DFT results

Within Tersoff (force field), wurtzite Si0.5Ge0.5 (No. 186) (+1.2% (11-20) biaxial strain) (remark: without LO-TO splitting) is found to have a highest Γ-point phonon frequency of 442 cm-1. Experimentally, Si0.5Ge0.5 (diamond-type random alloy, Fd-3m) has a highest zone-centre phonon of 490 cm⁻¹ (film, 300 K, Raman scattering).

Within PBE, sodium orthovanadate (Na3VO4) (No. 121) (+2.4% (001) biaxial strain) (remark: without LO-TO splitting) is found to have a highest Γ-point phonon frequency of 798 cm-1.